SbSeI [P6₃mc, no. 186] by MACE-MPA-0+D3(BJ) (machine-learned potential) -> atomic volume 32.3 Å³/atom; vs measured: SbSeI (Pnma): volume = 31.15 Å³/atom (diffraction)
Sr2HfSnS6 [P4mm] by PBEsol -> heat of formation -1.34 eV atom⁻¹
Mn₂Rh₃Ge [P3̄m1, no. 164], at 6 GPa by PBEsol -> atomic volume 13.1 Å³/atom
Rb₂VF₄ [I4/mmm, no. 139], 120° spin-spiral state by HSE06 -> net spin moment 0.00 μ_B/atom
Cs4Au2BiP [Amm2] by PET-OMat-S (machine-learned potential) -> atomic volume 41.9 Å³/atom
In₄NP₂Sb [P3m1, no. 156], P3m1 ordering, 20% unlike pairs by LDA -> average DOS within approximately ±0.4 eV of the Fermi level 0.142 states/eV per atom
SnGe4S3Te2 [R3m], +2.4% biaxial strain in the (0001) plane, other dimensions held by PBEsol -> calculated minimum vertical band gap 0.372 eV
ZnN [F-43m] by r2SCAN -> average DOS within approximately ±0.2 eV of the Fermi level 0.751 states/eV per atom, mean magnitude of the group velocity on the Fermi surface 4.665 10⁵ m/s
PbTl₂MoWO₈ [R3m, no. 160] by PET-OMAD-S (machine-learned potential) -> wavenumber of the lowest-lying optical phonon at the Brillouin zone centre (negative if imaginary) -52.18 cm-1
BaAl₂ZrO₆ [P2₁/c, no. 14], (001) biaxial strain, ε = -1.2% by r2SCAN -> calculated minimum vertical band gap 4.662 eV
1T-WS₂ by GFN1-xTB (tight binding) -> average DOS within approximately ±0.2 eV of the Fermi level 0.403 states/eV per atom, mean magnitude of the group velocity on the Fermi surface 4.358 10⁵ m/s, G_H 41.62 GPa, Hill-averaged Young's modulus 102.6 GPa, energy difference ΔE with respect to the trigonal prismatic 2H phase 262.2 meV per atom, ν_H 0.233; vs measured: WS2 (P63/mmc): Young's modulus = 302.4 GPa (monolayer)
EuFCl [P4/nmm, no. 129] by PBEsol+SOC (remark: doubtful: the gap is so narrow that the bands may be inverted) -> m_e* 1.07 m₀
FeIn₂S₄ [I4̄, no. 82], under biaxial strain of -1.5% in the (110) plane, other dimensions fixed by r2SCAN -> maximum local spin moment 3.403 μ_B, strain-induced change in total energy 3.344 meV per atom, half-trace of the in-plane stress tensor (compression negative) -1.394 GPa
ScPt₂Zn [Fm3̄m, no. 225] by HSE06 -> calculated E_gap 0.00 eV
In₅AlP₅Sb [Pmm2, no. 25] by r2SCAN -> atomic volume 26.1 Å³/atom
Ti2CoN2 [I4/mmm] by r²SCAN-L -> average DOS within approximately ±0.2 eV of the Fermi level 0.300 states/eV per atom, spin polarisation in the vicinity of the Fermi level 60.26 %
KNa₃I₄ [Cmmm, no. 65] by SevenNet-0 (machine-learned potential) -> wavenumber of the lowest-lying optical phonon at the Brillouin zone centre (negative if imaginary) 32.34 cm-1
Ti₂MnPt₂CoAl₂ [C222, no. 21], chemically ordered, C222 by PBEsol -> atomic volume 13.5 Å³/atom
Ti₃Nb₃Pb₂ [R32, no. 155] by PBEsol -> atomic volume 18.3 Å³/atom
Zr₂FeRh [Fm3̄m, no. 225] by MACE-MPA-0 (machine-learned potential) -> elastic-constant Debye temperature T_D 285.0 K
CsScSe₂ [Immm, no. 71], at 8 GPa by r2SCAN -> atomic volume 28.7 Å³/atom
Mo₃Pd₅ [Pmm2, no. 25] by r2SCAN -> average DOS within approximately ±0.2 eV of the Fermi level 0.726 states/eV per atom
C3H7NO2 [P-1], at 2 GPa by LC-ωPBE -> calculated minimum vertical band gap 13.53 eV
C₃H₆N₈ [P1̄, no. 2], at 1 GPa by LDA -> calculated minimum vertical band gap 3.880 eV